Simulation summary

Formula  Space group  Case  Method  Remark  Result  experiment
pyrite-type SiAs2  Pa-3  -  r2SCAN+D3  -  E_f 0.0 eV per atom  SiAs2 (Pbam): formation enthalpy -11.1 kJ/mol, or -0.03835 eV/atom (298 K, direct synthesis drop calorimetry)
CaMg2Bi2  P-3m1  on the r2SCAN+rVV10 structure  TASK  -  calculated direct band gap 2.22 eV  -
AgBiP₂Se₆  R-3  -  LAK  -  V/N 28 Å³/atom  volume 25.30 Å³/atom (293 K, diffraction)
Heusler Ni2HfAl  Fm-3m  -  BEEF-vdW  -  magnetic moment 0.0 μB/atom  -
strontium yttrium tantalate  P2₁/c  -  r2SCAN+D3  -  high-frequency dielectric constant 4.04  -
gamma-Ni₃₁Si₁₂  -  -  r2SCAN+D3  -  E_f -0.5 eV per atom  formation enthalpy -1850 kJ/mol
Th₇Rh₃  P6₃mc  -  r2SCAN+rVV10  -  E_coh 6.78 eV per atom  -
marcasite-type iron diselenide  -  -  revTPSS  -  magnetic moment 0.0 μB/atom  -
hausmannite (manganese(II,III) oxide)  -  -  PBE+D3  D3 may have made this false  top Γ-point phonon frequency ν_max with the long-range dipole-dipole (LO-TO) correction 618 1/cm  -
ZnTe  F-43m  on the r2SCAN+rVV10 structure  HSE06  -  calculated VBM–CBM gap 2.3 eV  band gap 2.3 eV (300 K)
cubic titanium tetrabromide  -  -  rVV10  -  E_f -1.2 eV per atom  formation enthalpy -620 kJ/mol, or -1.29 eV/atom
Ag2WO4  Pnn2  -  PBEsol  without LO-TO splitting  highest phonon wavenumber at q = 0 (without LO–TO splitting) 864 1/cm  Ag2WO4 (Fd-3m): highest zone-centre phonon 912 cm⁻¹ (powder, micro-Raman)
rhombohedral boron carbide  R-3m  using the r²SCAN-relaxed structure  G0W0 and the Bethe-Salpeter equation, for the lowest exciton, which may be dark or indirect  -  calculated optical band gap 2.50 eV  band gap 2.09 eV (optical measurements)
tetragonal Cr₅Si₃  -  -  PBE  -  a-axis length 9.070 Å; lattice parameter c 4.580 Å  a = 9.19 Å (tI32)
alpha-zinc molybdate  -  -  PBEsol  -  a-axis length 6.971 Å; lattice parameter b 8.310 Å; lattice parameter c 9.722 Å; unit-cell parameter α 96.49 °; angle β between lattice vectors a and c 107.18 °; lattice angle γ 101.89 °  -
monoclinic chromium(III) chloride  -  -  LDA  -  spin moment per Cr atom 2.47 Bohr magnetons  CrCl3 (hexagonal): ordered moment 2.7 μB (for Cr, neutron diffraction)
TiMn2  P63/mmc  -  r2SCANh  in its own antiferromagnetic order  magnetic moment 0.0 μB/atom  -
B2 cobalt aluminide  -  -  HSE06  -  spin moment per Co atom 1.36 Bohr magnetons  -
Na7Co2O6  C2/c  -  BEEF-vdW  -  a-axis length 14.872 Å; lattice parameter b 5.818 Å; lattice parameter c 10.658 Å; angle β between lattice vectors a and c 105.19 °  -
zinc arsenide  P4₂/nmc  using the r²SCAN-relaxed structure  r2SCAN with spin-orbit coupling  -  calculated direct band gap 0.13 eV  Zn3As2 (I41/acd): band gap 1.0 eV
Mg₁₀Si₃O₁₄(OH)₄  Pnn2  -  AM05  -  C33 266 GPa; C44 83.8 GPa; C66 83.0 GPa  -
karrooite (magnesium dititanate)  -  -  MS2  -  V/N 11 Å³/atom  volume 11.37 Å³/atom (diffraction)
YbTe  Fm-3m  -  r2SCAN+D4  -  G_iso 32.2 GPa; isotropic modulus of elasticity E 77.4 GPa; isotropic transverse contraction ratio 0.202; C11 116 GPa; C12 7.1 GPa; C13 7.1 GPa  -
CaTiSiO5  C2/c  -  B3LYP  -  C33 257 GPa; C44 60.8 GPa; C66 77.9 GPa  -